Calculated properties

- potassium triborate (KB3O5) [P21/c]: DFT-PBEsol ΔEf -2.5 eV atom⁻¹; vs observed: K2B6O10 (phase not stated): formation enthalpy = -1107.4 kcal/mol (polycrystal, 298 K, solution calorimetry)
- B1 potassium bromide: vdW-DF-cx lattice constant a 6.601 Å; vs observed: a = 6.58 Å (rock-salt, powder X-ray diffraction)
- magnetite (ferrosoferric oxide) [Fd-3m]: r2SCANh spin moment of iron 3.88 μB; vs observed: ordered moment = 3.82 μB (single crystal, for Fe, 298 K, A (tetrahedral) site, 1.2% Ti, room temperature uncertain)
- alpha-quartz germanium oxide: r2SCAN+D4 ΔEf -1.8 eV atom⁻¹; vs observed: formation enthalpy = -550 kJ/mol, or -1.9 eV/atom (298 K, thermochemical tables)
- CaO11Ta4 [P6322]: hybrid DFT (HSE06) volume 13 Å^3/atom; vs observed: volume = 12.81 Å³/atom (diffraction)
- La2MgTiO6 [P21/c]: AM05 calculated smallest valence-to-conduction band separation at the same k-point 3.26 eV
- perovskite KCoF3 [Pm-3m]: HSEsol (remark: in its own antiferromagnetic order) net magnetic moment μ 0.0 μB/atom
- silver gallium ditelluride (AgGaTe2) [I-42d]: r2SCAN+D3 volume 30 Å^3/atom; vs observed: volume = 29.51 Å³/atom (diffraction)